Calculated properties

1. Co3Ni2 (space group P4/mmm): DFT (PBEsol) (remark: without LO-TO splitting) highest phonon wavenumber at q = 0 (without LO–TO splitting) 284 cm^-1
2. anatase (TiO₂), (001)-plane biaxial strain: +1%: DFT (PBEsol) (remark: without LO-TO splitting) highest phonon wavenumber at q = 0 (without LO–TO splitting) 598 cm^-1; vs observed: unstrained TiO2 (anatase, I41/amd): highest zone-centre phonon 639 cm⁻¹ (powder, Raman)
3. TiPt₂Si₆ (space group P3̄m1, No. 164): PET-OMat-S (machine-learned potential) (remark: without LO-TO splitting) highest phonon wavenumber at q = 0 (without LO–TO splitting) 353 cm^-1
4. ordered AlP₀.₇₅As₀.₂₅ (space group R3m, No. 160), lattice parameters set to Ga₄P₃As values: DFT (PBEsol) (remark: without LO-TO splitting) highest phonon wavenumber at q = 0 (without LO–TO splitting) 462 cm^-1
5. VNi₂Si₂ (space group I4/mmm, No. 139): DFT (PBEsol) (remark: without LO-TO splitting) highest phonon wavenumber at q = 0 (without LO–TO splitting) 589 cm^-1
6. Cs₄WO₅ (space group I4, No. 79): SevenNet-l3i5 (machine-learned potential) (remark: without LO-TO splitting) highest phonon wavenumber at q = 0 (without LO–TO splitting) 779 cm^-1
7. InGaAs2 (space group P3m1): BEEF-vdW (remark: without LO-TO splitting) highest phonon wavenumber at q = 0 (without LO–TO splitting) 232 cm^-1
8. PdPtLiZn (space group I4/mmm): HSE06 hybrid DFT (remark: without LO-TO splitting) highest phonon wavenumber at q = 0 (without LO–TO splitting) 442 cm^-1
9. TiO₃ (space group Cmcm, No. 63): rev-vdW-DF2 (remark: without LO-TO splitting) highest phonon wavenumber at q = 0 (without LO–TO splitting) 950 cm^-1
10. ordered Ge₀.₅Sn₀.₅Pb₂C₂ (space group I4̄, No. 82): PET-OMat-S (machine-learned potential) (remark: without LO-TO splitting) highest phonon wavenumber at q = 0 (without LO–TO splitting) 519 cm^-1
11. CoNiAgCu (space group Pmm2, No. 25): EAM (force field) (remark: without LO-TO splitting) highest phonon wavenumber at q = 0 (without LO–TO splitting) 250 cm^-1
12. KLuTe₄ (space group P4/nbm, No. 125): PET-OMat-S (machine-learned potential) (remark: without LO-TO splitting) highest phonon wavenumber at q = 0 (without LO–TO splitting) 173 cm^-1